Ba2ZnS3 (Pnma) by PBE → longest distance from Zn to its first shell of neighbours 2.480 Å
Al1 In2 N5 Sc2 (R3m) by LAK → electron effective mass 0.51 electron masses
fcc Li by PBE → density of states within about 0.2 eV of the Fermi level 0.496 states/eV per atom, mean Fermi velocity 7.972 10⁵ m/s, shear modulus (Hill average) 5.64 GPa, Young's modulus (Hill average) 14.93 GPa, elastic constant C11 16.57 GPa, elastic constant C12 12.86 GPa; vs experimental value: Li (phase not stated): Young's modulus 11.5 GPa (83 K, low reliability); Li (β (bcc, A2), Im-3m): shear modulus 4.2 GPa
Ge3Si3N8 (C2), -3% biaxial strain in the (100) plane by PBEsol → electron effective mass 0.44 electron masses
Bi1 Ga1 In2 O6 (R3) by r2SCAN → formation energy -1.67 eV per atom
Co1 Fe3 Mn1 Ni3 (Pmm2), pressurized to 3 GPa by r2SCAN → density of states within about 0.4 eV of the Fermi level 0.785 states/eV per atom, spin polarisation near the Fermi level -63.49 %, largest spin moment on one atom 3.411 μB
B1 ZnO, ε_biax = +1.6% in the (001) plane by PBEsol → calculated band gap 0.67 eV; vs experimental value: unstrained ZnO (P63mc): band gap 3.24 eV (powder, diffuse reflectance)
Sc3PbC (Pm-3m), +0.75% biaxial strain in the (001) plane by optB88-vdW → density of states within about 0.2 eV of the Fermi level 0.539 states/eV per atom
Mg1 Sn3 (Cmmm) by PBEsol → formation energy -0.08 eV per atom
Al2 N1 P1 (R3m), uniaxial strain ∥ [11̄00]: +2%, transverse dimensions constant by PBEsol → lowest optical phonon at the zone centre (negative if imaginary) 148.7 cm⁻¹
Al1 Ga1 P1 Sb1 (R3m) by PBE+D3 → formation energy -0.27 eV per atom
O5 Ti1 W1 (I4mm), pressurized to 8 GPa by PBEsol (remark: doubtful) → electron effective mass 0.36 electron masses
rock-salt HfN (Fm3̄m) by r2SCAN → volume 11.6 Å³ per atom; vs experimental value: volume 11.53 Å³/atom (diffraction)
ordered MoS₀.₅Te₁.₅ (P3m1), ε_biax = -2% in the (0001) plane by rev-vdW-DF2 → volume 22.5 Å³ per atom
Fe2 Mn1 Ni1 (Pmmm) by LDA (VWN) (remark: doubtful) → density of states within about 0.2 eV of the Fermi level 1.083 states/eV per atom, mean Fermi velocity 2.725 10⁵ m/s, spin polarisation near the Fermi level -18.00 %, largest spin moment on one atom 1.937 μB
Mo2 Nb1 Ti1 (Imm2), ε_biax = +0.8% in the (001) plane by PBEsol → calculated band gap 0.00 eV
Cd1 Ge1 In2 O6 (P6̄m2), pressurized to 7.5 GPa by r2SCAN+rVV10 → density of states within about 0.2 eV of the Fermi level 0.073 states/eV per atom
Al1 Cu1 O2 (R3̄m), same cell size and shape as CuCrO₂ by PBE (remark: doubtful) → hole mass (harmonic mean over directions) 2.761 m_e; vs experimental value: unstrained Al1 Cu1 O2 (delafossite 3R, R-3m): hole mass 0.6 m_e (single crystal, in the basal plane, 300 K, ARPES)
O8 Sn1 Ti3 (P4̄) by r2SCAN → calculated band gap 4.18 eV
F6 Ni1 Zr1 (Fm3̄m) by PBEsol → volume 15.8 Å³ per atom
Hf1 O2 Pb1 S1 (Pmm2), pressurized to 8 GPa by PBEsol → calculated smallest direct gap 1.237 eV
Al3 B1 N6 Y2 (P3m1), same cell size and shape as Sc₂Al₃BN₆ by r2SCAN → calculated band gap 1.47 eV
Mn1 O3 Sr1 (P6₃/mmc) by PET-OMat-S (machine-learned potential) → lowest optical phonon at the zone centre (negative if imaginary) -72.01 cm⁻¹
ZrTiS2Se2 (Pm) by PBEsol (remark: doubtful) → density of states within about 0.2 eV of the Fermi level 0.155 states/eV per atom
ordered Sb₂Se₀.₇₅Te₀.₂₅ (P3m1) by PET-OMat-S (machine-learned potential) → volume 29.8 Å³ per atom
Ge1 Hf1 O4 (Cmmm) by PBEsol → electron effective mass 0.33 electron masses
Co2 Cs1 Na7 O6 (C2/m) by r2SCAN → magnetic moment 0.00 μB per atom
Al1 Ga1 Se3 (Pmn2₁) by MACE-MPA-0+D3(BJ) (machine-learned potential) → volume 25.8 Å³ per atom
C2 Co1 N2 S2, freestanding sheet, isotropic in-plane strain of +1% by PBE → work function 4.50 eV
SnO, sheet, +0.5% uniaxial strain along a shortest lattice vector by r2SCAN → calculated band gap 3.42 eV
Hf2 O5 Sr2 Te1 (I422) by PBEsol → hole mass (harmonic mean over directions) 0.346 m_e
ordered Sc₀.₆In₀.₄N (I4/mmm), ε_biax = +1% in the (001) plane by PBE → volume 12.3 Å³ per atom